Computed values

Compound	Space group	System	Functional	Cell volume per atom [Å³/atom]	experimental value
Ru4GeSi3	R3	-1.2% uniaxial strain parallel to [0001]	DFT (PBEsol)	13.1	-
antiperovskite PbSc3B	-	pressure: 6 GPa	DFT (PBEsol)	18.7	PbSc3B (Pm-3m) at ambient pressure: volume = 19.75 Å³/atom (diffraction)